Calculated properties

| compound | space group | case | measured | method | remark | result |
|---|---|---|---|---|---|---|
| NaBiZr2O6 | R3 | - | - | HSE03+SOC | - | Debye temperature derived from elastic moduli 441.9 K |
| MgCd2Zn2O5 | R3m | - | - | r2SCAN+rVV10 | - | hole effective mass m$_{h}$* harmonically averaged over directions 0.560 m0 |
| TaMg$_{3}$N$_{3}$ | No. 63 | - | - | PBEsol | - | ΔH$_{f}$ -0.86 eV per atom |
| Al$_{3}$InN$_{3}$P | No. 6 | - | - | SevenNet-0 (machine-learned potential) | - | lowest optical phonon frequency at Γ (imaginary shown as negative) 92.13 cm-1 |
| Ir2CuGa | Fm-3m | - | - | HSE06 | - | lowest optical phonon frequency at Γ (imaginary shown as negative) 129.0 cm-1 |
| AgRb$_{2}$Cl$_{7}$ | No. 139 | - | - | r2SCAN | - | computed band-gap energy 1.03 eV |
| ZrAlSe | P4/nmm | on the lattice of ZrGaSe | - | LDA | - | electronic density of states near the Fermi level (within about 0.2 eV) 0.509 states/eV per atom |
| AlCuNiTi | No. 187 | - | - | HISS | - | computed band-gap energy 0.00 eV |
| InYAgNaI$_{6}$ | No. 146 | (0001) in-plane biaxial strain of +2% | - | PET-MAD-S 1.6 (machine-learned potential) | - | strain energy per atom 2.367 meV atom⁻¹; mean in-plane stress σ$_{∥}$ (positive = tensile) 0.475 GPa |
| Bi$_{3}$AsSe$_{6}$ | No. 160 | - | - | MACE-MPA-0+D3(BJ) (machine-learned potential) | - | average volume per atom 26.7 Å³/atom |
| AgCu3 | Pmmm | - | - | LDA | doubtful | mean Fermi velocity ⟨v$_{F}$⟩ 9.574 10⁵ m/s |
| CsLiTeO4 | F-43m | - | - | r2SCAN+D4 | - | m$_{e}$* 0.71 m0 |
| Al$_{2}$Ag$_{2}$TeS$_{3}$ | No. 5 | - | - | MACE-MPA-0 (machine-learned potential) | - | average volume per atom 24.0 Å³/atom |
| AgYSeS | No. 156 | (0001) in-plane biaxial strain of +1% | - | r2SCAN | - | cell length a 4.145 Å; cell parameter along the c axis 20.21 Å; density 5.101 g cm⁻³; mean nearest-neighbour (NN) spacing 2.640 Å; min. Se–1NN distance 2.575 Å; maximum first-shell bond length around selenium 2.914 Å |
| GaAuNi$_{2}$ | No. 123 | - | - | LDA | - | average volume per atom 12.4 Å³/atom |
| ordered In$_{0.75}$Ga$_{0.25}$N | No. 6 | - | - | PBEsol | - | average volume per atom 14.4 Å³/atom |
| AgSrF$_{4}$ | No. 140 | - | - | LDA | doubtful: it includes the strain energy of another functional's geometry | ΔH$_{f}$ -2.82 eV per atom |
| K2PbSe2O8 | R-3m | -0.8% biaxial strain in the (11-20) plane | - | PBEsol+D3 | - | strain energy per atom 0.500 meV atom⁻¹; mean in-plane stress σ$_{∥}$ (positive = tensile) -0.666 GPa |
| δ-YH2 | Fm-3m | - | volume 11.71 Å³/atom (diffraction) | PBEsol | - | average volume per atom 11.4 Å³/atom |
| ordered Sr$_{0.25}$Ca$_{0.75}$S | No. 123 | uniaxial strain ∥ [110]: +0.75% | - | r2SCAN | without LO-TO splitting | highest-frequency Γ mode without LO–TO splitting 293 cm-1 |
| TaAsO | P21/c | - | - | SevenNet-0 (machine-learned potential) | without LO-TO splitting | highest-frequency Γ mode without LO–TO splitting 512 cm-1 |
| PtAg$_{2}$BaSi | No. 107 | - | - | PET-OMAD-S (machine-learned potential) | - | ΔH$_{f}$ -0.36 eV per atom |
| tungstenite (WS$_{2}$) | No. 194 | uniaxial ε_[1$\bar{1}$00] = +2%, ε$_{⊥}$ = 0 | unstrained WS2 (2H, P63/mmc): band gap 1.35 eV | HSE06+D3(BJ) | - | computed band-gap energy 1.44 eV |
| VMoS$_{3}$Te | No. 156 | - | - | HSE06+D3(BJ) | doubtful | computed band-gap energy 0.31 eV |
| Ga$_{5}$InP$_{4}$As$_{2}$ | No. 156 | - | - | PET-OMat-S (machine-learned potential) | - | elastic tensor component C$_{44}$ 34.93 GPa; polycrystalline Poisson's ratio ν (Hill average) 0.248; theoretical Vickers hardness (H$_{v}$, empirical model) 5.939 GPa; speed of sound (longitudinal, polycrystalline) 5.112 km/s; transverse acoustic velocity v$_{T}$ in polycrystalline form 2.959 km/s; Debye temperature derived from elastic moduli 345.3 K |
| Hg7SeTe6 | R3m | - | - | PET-OMAD-S (machine-learned potential) | - | lowest optical phonon frequency at Γ (imaginary shown as negative) 10.00 cm-1 |
| Sr$_{2}$As$_{2}$O$_{2}$Te$_{3}$ | No. 12 | - | - | r2SCAN | without LO-TO splitting | highest-frequency Γ mode without LO–TO splitting 656 cm-1 |
| MgPb2S2Se | I4/mmm | - | - | r2SCAN | - | ΔH$_{f}$ -0.92 eV per atom |
| GaCo$_{4}$Fe$_{3}$ | No. 123 | - | - | PBEsol | without LO-TO splitting | highest-frequency Γ mode without LO–TO splitting 306 cm-1 |
| Sc$_{2}$SbS | No. 160 | - | - | r2SCAN | - | basal-plane ρ$_{e}$-ph at 300 K 73.56 micro-ohm cm; phonon resistivity ρ$_{ph}$ parallel to c at T = 300 K 177.8 micro-ohm cm; λ$_{ep}$ 0.644; mean free path of electrons at 300 K 2.506 nm |
| Nb$_{2}$O$_{2}$IBr$_{3}$ | No. 1 | - | - | r2SCAN+D3(BJ) | - | mean separation ⟨d⟩ between iodine and its 2 closest neighbors 2.865 Å |
| AuCs$_{2}$Cl | No. 166 | - | - | r2SCAN | doubtful | hole effective mass m$_{h}$* harmonically averaged over directions 3.150 m0 |